Computed values

Measurements on S (Fddd) find a volume of 25.76 Å³/atom (298 K, diffraction).
Task: estimate the vdW-DF-C09 result for sulfur [Pm3̄m].
Answer: volume 17 Å³ per atom

As measured, ZnIn2S4 (R3m) has a volume of 22.65 Å³/atom (diffraction).
Q: What does SevenNet-l3i5 (machine-learned potential) give for zinc indium sulfide [I4̄]?
A: The volume is 25 Å³ per atom.

Task: estimate the PBEsol result for RuCo₂NiSi₈ [Pmmm] (+3.6% [010]/[100] shear strain).
Answer: calculated band gap 0.0 eV

Task: estimate the LDA result for Pt2NiAg2Cu7 [Pmm2].
Answer: lattice constant a 3.647 Å, lattice constant b 3.686 Å, lattice constant c 11.06 Å, density 12.39 g/cm³, mean distance to the nearest neighbour 2.555 Å and shortest distance from Pt to its first shell of neighbours 2.546 Å

Task: estimate the GFN1-xTB (tight binding) result for SnGe₃ [P3m1] (under uniaxial strain of +1.2% in the [0001] direction).
Answer: volume 26 Å³ per atom

Task: estimate the LDA result for zinc-blende gallium nitride (remark: doubtful: it includes the strain energy of another functional's geometry).
Answer: energy relative to the P63mc structure -276.1 meV/atom

Q: What does PBEsol give for MnRhNiSn [F4̄3m] (+2% equibiaxial strain in (111))?
A: The lattice constant a is 6.166 Å, the density is 9.505 g/cm³, the mean distance to the nearest neighbour is 2.595 Å, the shortest distance from Ni to its first shell of neighbours is 2.580 Å, the longest distance from Ni to its first shell of neighbours is 2.700 Å and the strain normal to the (111) plane is -1.380 %.

Task: estimate the SevenNet-0 (machine-learned potential) result for iron telluride [F4̄3m] (remark: not the ground state).
Answer: energy of formation 0.2 eV per atom